First-principles data

## hexagonal close-packed metallic lithium, (0001) surface, 7.6 Å film
GGA-PBEsol results
remark: doubtful: it includes the strain energy of another functional's geometry
surface energy: 0.5 J/m²

## trigonal ordered GaAs0.5Sb0.5 (P3m1), (11-20) surface, 8.4 Å film
GGA-PBE results
surface energy: 0.4 J/m²

## geikielite (magnesium titanium trioxide), (0001) surface, 18.5 Å film
LDA results
remark: doubtful: it includes the strain energy of another functional's geometry
surface energy: 1.3 J/m²

## MgHg2 (C2/m), (001) surface, 13.5 Å film
r²SCAN results
remark: doubtful: it includes the strain energy of another functional's geometry
surface energy: 0.6 J/m²

## HfWO4 (Cmmm), (100) surface, 10.1 Å film
CHGNet 0.3.0 (machine-learned potential) results
surface energy: 0.7 J/m²

## tetragonal InPb4Te5 (I4/mmm), (110) surface, 9.6 Å film
PET-OMat-S (machine-learned potential) results
surface energy: 0.2 J/m²

## tetragonal Li4PH (I41/a), (001) surface, 9.0 Å film
r²SCAN results
surface energy: 0.7 J/m²

## cubic BAs (F-43m), (110) surface, 15.2 Å film
r²SCAN results
surface energy: 1.6 J/m²

## zinc-blende GaSb (F-43m), (110) surface, 11.0 Å film
GGA-PBE results
surface energy: 0.5 J/m²

## CuPt-type In0.5Al0.5P, (11-20) surface, 8.1 Å film
GGA-PBE results
surface energy: 0.7 J/m²

## Mo (Im-3m), (311) surface, 3.8 Å film
GGA-PBEsol results
surface energy: 3.3 J/m²
expt.: Mo (Im-3m): mean surface energy 3 J/m²

## cubic MoSi (P213), (001) surface, 4.8 Å film
optB86b-vdW results
remark: doubtful: it includes the strain energy of another functional's geometry
surface energy: 2.4 J/m²